First-principles data

| crystal | space group | system | theory | remark | result | experiment |
|---|---|---|---|---|---|---|
| Sc2AlF9 | P-3m1 | -0.8% biaxial strain in the (0001) plane | LDA | - | computed band gap E_g 6.60 eV | - |
| ordered SrS0.5Te0.5 | P4/mmm | - | PBEsol | without LO-TO splitting | highest optical phonon frequency at Γ 171 cm^-1 | - |
| CoNiRu4 | P4/mmm | - | r2SCAN+rVV10 | - | computed band gap E_g 0.00 eV | - |
| TaMo5 | P2/m | -2% uniaxial strain along [100] | CHGNet 0.3.0 (machine-learned potential) | without LO-TO splitting | highest optical phonon frequency at Γ 148 cm^-1 | - |
| Al5N2AsSb2 | R3m | - | PBEsol | - | formation energy from the elements -0.18 eV per atom | - |
| Al4PAs3 | Amm2 | - | HSEsol | - | computed band gap E_g 1.89 eV | - |
| IrAg2CuAl4 | P3m1 | +1.6% uniaxial strain along [11-20], other dimensions held | r2SCAN | - | computed band gap E_g 0.00 eV | - |
| TiSi2C3 | P3m1 | at 15 GPa | r2SCAN | without LO-TO splitting | highest optical phonon frequency at Γ 904 cm^-1 | - |
| SrIrCuZn | R3m | - | PBEsol | - | lowest optical phonon frequency at Γ (imaginary shown as negative) 64.28 cm^-1; phonon-limited basal-plane resistivity at 300 K 14.24 μΩ cm; phonon-limited resistivity along the c axis at 300 K 50.71 μΩ cm; λ_ep 0.234; electron mean free path (EMFP) at 300 K 9.869 nm | - |
| LuHfSbO6 | P312 | - | r2SCAN+D3(BJ) | - | mean atomic volume 12.7 Å3/atom | - |
| ScIn3GaN5 | R3m | -2.25% biaxial strain in the (0001) plane, other dimensions held | PBEsol | - | computed minimum vertical band gap 0.556 eV | - |
| BeZn4Se2Te3 | Cm | - | r2SCAN | - | formation energy from the elements -0.65 eV per atom | - |
| Ta3In | P4/mmm | +1.6% uniaxial strain along [001] | PBEsol | - | basal-plane ρλ 13.68 10⁻¹⁶ Ω m²; (ρλ)_c 32.51 10⁻¹⁶ Ω m²; E_strain 1.825 meV/atom; uniaxial normal stress (compression negative) 2.085 GPa | - |
| Cd5SSe2Te2 | R3m | - | PET-OMat-S (machine-learned potential) | without LO-TO splitting | highest optical phonon frequency at Γ 192 cm^-1 | - |
| ZrSc | Pmma | 3 + 3 superlattice | r2SCAN | doubtful | bulk resistivity at room temperature 132.1 μΩ cm | - |
| MgIr2Sn2 | P-3m1 | - | SOGGA11 | - | formation energy from the elements -0.46 eV per atom | - |
| Lu5ScTaO12 | P1 | - | PBEsol | - | bulk modulus B 169 GPa | - |
| SrO | P63/mmc | - | LDA | - | mean atomic volume 16.1 Å3/atom | SrO (Fm-3m): volume 14.99 Å³/atom (diffraction) |
| Y2S3 | R-3 | - | HSE06 | - | computed minimum vertical band gap 3.607 eV | Y2S3 (monoclinic, P21/m): band gap 2.58 eV |
| K2In2SiGe3O12 | P1 | - | r2SCAN | - | lowest optical phonon frequency at Γ (imaginary shown as negative) 75.54 cm^-1; relative permittivity ε_r (electronic contribution, averaged over directions) 3.185; orientationally averaged refractive index in the long-wavelength limit 1.785 | - |
| Co3NiSi4 | R3 | - | r2SCAN | - | D(E) averaged from about 0.2 eV below to about 0.2 eV above E_F 0.381 states/eV per atom | - |
| Hf3S | R-3c | - | PET-OMat-S (machine-learned potential) | - | lowest optical phonon frequency at Γ (imaginary shown as negative) 56.50 cm^-1 | - |
| Ti2Bi | I4/mmm | - | rMS-RPBEl | - | computed band gap E_g 0.00 eV | - |
| Zn2LaInSi | I4mm | - | PBEsol | - | formation energy from the elements -0.39 eV per atom | - |
| LiYSSe | R3m | - | HISS | without LO-TO splitting | highest optical phonon frequency at Γ 306 cm^-1 | - |
| In2SnTe5 | P1 | - | LDA | - | formation energy from the elements -0.14 eV per atom | - |
| Bi2O2Se | I4/mmm | -1.5% biaxial strain in the (110) plane | HSE06 | - | computed minimum vertical band gap 2.180 eV; E_strain 5.161 meV/atom; ⟨σ_∥⟩ (tension positive) -2.879 GPa | - |
| YIrSi3 | I4mm | - | r2SCAN | without LO-TO splitting | highest optical phonon frequency at Γ 425 cm^-1 | - |
| WC-type TaC | P-6m2 | - | GW (G₀W₀@PBEsol) | - | computed band gap E_g 0.00 eV | - |
| NaSnIrH6 | P3m1 | on the lattice of NaPbIrH6 | HSE06 | - | computed band gap E_g 2.21 eV | - |
| Y2ScInN4 | P4/mmm | -1.5% biaxial strain in the (001) plane | LDA | - | computed band gap E_g 0.00 eV | - |
| Be2Cd2Se3Te | Pm | - | r2SCAN | - | electron effective mass m* 0.16 mₑ | - |